Simulation summary

| compound | symmetry | system | method | remark | result | observed |
|---|---|---|---|---|---|---|
| monoclinic SrCaMg4Bi4 | P2/m, no. 10 | - | GGA-PBEsol | - | ΔHf -0.59 eV/atom | - |
| rutile MoO2 | P42/mnm | - | GGA-PBEsol | - | density ρ 6.314 g/cc; average nearest-neighbor distance 1.991 Å | MoO2 (P21/c): density = 6470 kg/m³ (298 K) |
| PdPbBi | I4mm | - | optB88-vdW | - | ΔHf -0.14 eV/atom | - |
| SrSiN2 | P4/nmm | - | GGA-PBE | - | density ρ 4.614 g/cc; average nearest-neighbor distance 1.996 Å; length of lattice vector a 3.673 Å; cell length c 7.667 Å; mean distance between the silicon site and the 5 closest atoms 1.919 Å | - |
| orthorhombic Fe2Co3Ni3 | Pmmm, no. 47 | - | rev-vdW-DF2 | - | D(E) averaged from about 0.2 eV below to about 0.2 eV above EF 0.839 states/eV per atom; spin polarisation near the Fermi level -51.50 %; largest on-site spin moment 2.631 Bohr magnetons | - |
| trigonal GeSi3C3Sn | P3m1, no. 156 | +1.5% biaxial strain in the (10-10) plane, other dimensions held | GFN1-xTB (tight binding) | - | D(E) averaged from about 0.2 eV below to about 0.2 eV above EF 0.129 states/eV per atom; strain energy 6.658 meV per atom; average in-plane stress (tensile positive) 4.922 GPa | - |
| tetragonal BaMn2Sb2 | I4/mmm, no. 139 | +2.4% uniaxial strain along [110] | r2SCAN meta-GGA | not the ground state | theoretical bandgap energy 0.00 eV | unstrained BaMn2Sb2 (tetragonal ThCr2Si2-type, I4/mmm): band gap = 0.41 eV (four-probe electrical resistivity) |
| cubic CsPbBr3 | Pm-3m | +2.25% shear strain between [001] and [110] | GW (G₀W₀@PBE) | - | theoretical direct band gap 2.695 eV | - |
| monoclinic InAlO3 | C2/m, no. 12 | - | GGA-PBEsol | - | ΔHf -2.36 eV/atom | - |
| Hg6SSe5 | P3m1 | - | vdW-DF-cx | - | average volume per atom 29.6 A^3/atom | - |
| trigonal NiCuIn | P3m1, no. 156 | at 5 GPa | r2SCAN meta-GGA | - | D(E) averaged from about 0.4 eV below to about 0.4 eV above EF 0.464 states/eV per atom | - |
| orthorhombic In3GaP4 | Amm2, no. 38 | - | GGA-PBEsol | - | conduction-band effective mass 0.06 mₑ | - |
| fcc Ta | - | - | MS2 | - | D(E) averaged from about 0.2 eV below to about 0.2 eV above EF 1.179 states/eV per atom; mean Fermi speed 5.792 10⁵ m/s; energy relative to bcc 265.2 meV per atom | - |
| NbIr3 | Pm-3m | at 7.5 GPa | PET-OMAD-S (machine-learned potential) | - | longitudinal sound velocity vl (polycrystalline) 5.616 km/s; shear sound speed (polycrystalline) 3.271 km/s; ΘD (elastic) 445.2 K | - |
| monoclinic GaAl5P3As3 | Cm, no. 8 | - | GFN1-xTB (tight binding) | - | average volume per atom 21.7 A^3/atom | - |
| orthorhombic W2Co2CuAl3 | Pmmm, no. 47 | at 12 GPa | r2SCAN meta-GGA | - | D(E) averaged from about 0.2 eV below to about 0.2 eV above EF 0.685 states/eV per atom | - |
| orthorhombic TiSiO4 | Cmmm, no. 65 | - | GW (G₀W₀@PBE) | - | theoretical bandgap energy 2.84 eV | - |
| orthorhombic KBiZr2O6 | Pmm2, no. 25 | - | optB86b-vdW | doubtful | conduction-band effective mass 1.36 mₑ | - |
| rhombohedral PbBi2HfO6 | R32, no. 155 | at 6 GPa | GW (G₀W₀@PBE) | - | theoretical direct band gap 1.371 eV | - |
| rhombohedral Hf3V2N5 | R-3m, no. 166 | - | GGA-PBEsol | - | D(E) averaged from about 0.2 eV below to about 0.2 eV above EF 0.474 states/eV per atom | - |
| SiCO4 | C2 | - | SevenNet-l3i5 (machine-learned potential) | - | average volume per atom 14.0 A^3/atom | - |
| CuPt-ordered Ga2PAs | R3m | - | HSE06@PBE | - | theoretical bandgap energy 1.48 eV | Ga2PAs (alloy, F-43m): band gap = 2.0 eV (300 K) |
| InGaAsSb | P3m1 | - | HSEsol | - | theoretical direct band gap 0.364 eV | - |
| trigonal TiO2 | P3121, no. 152 | +0.5% uniaxial strain along [11-20] | GGA-PBE | - | strain energy 0.083 meV per atom; uniaxial stress (tension positive) 0.251 GPa | - |